{"formula": "Zn4Te3Se", "sg": "P-43m, #215", "xc": "Stillinger-Weber (force field)", "bulk modulus B_0 [GPa]": 64}
{"formula": "Ba3PbF8", "sg": "Pm-3m, #221", "xc": "PBEsol", "bulk modulus B_0 [GPa]": 66}
{"formula": "rock-salt TaC", "sg": "Fm-3m", "xc": "PBEsol", "bulk modulus B_0 [GPa]": 346, "lab value": "bulk modulus = 344 GPa (room-temperature experiment of Brown et al. 1966)"}
{"formula": "SrCa2NBi", "sg": "P4/mmm", "xc": "PET-OMAD-S (machine-learned potential)", "bulk modulus B_0 [GPa]": 52}
{"formula": "Ti3Al", "sg": "P63/mmc, #194", "case": "P = 1.5 GPa", "xc": "PBEsol", "bulk modulus B_0 [GPa]": 127, "lab value": "Ti3Al (P63/mmc) at ambient pressure: bulk modulus = 113 GPa"}
{"formula": "AlAs", "case": "under uniaxial strain of -1% in the [001] direction", "xc": "PBEsol", "bulk modulus B_0 [GPa]": 73, "lab value": "unstrained AlAs (F-43m): bulk modulus = 74 GPa (X-ray diffraction in a diamond anvil cell)"}
{"formula": "Y4SeS3", "sg": "Pm-3m, #221", "xc": "LDA", "bulk modulus B_0 [GPa]": 106}
{"formula": "MoPt", "sg": "Pmma", "xc": "PET-OMAD-S (machine-learned potential)", "bulk modulus B_0 [GPa]": 288}
{"formula": "TaWNb2", "sg": "Fm-3m", "xc": "PET-MAD-S 1.6 (machine-learned potential)", "bulk modulus B_0 [GPa]": 149}
{"formula": "TiTaAl2", "sg": "P4/mmm", "xc": "PET-MAD-S 1.6 (machine-learned potential)", "bulk modulus B_0 [GPa]": 128}
{"formula": "HT-LiCoO2", "case": "P = 5 GPa", "xc": "PBEsol", "bulk modulus B_0 [GPa]": 183, "lab value": "LiCoO2 (R-3m): bulk modulus = 149 GPa (powder, high-pressure X-ray diffraction)"}
{"formula": "KZnAs", "sg": "P63/mmc, #194", "xc": "PBEsol", "bulk modulus B_0 [GPa]": 35}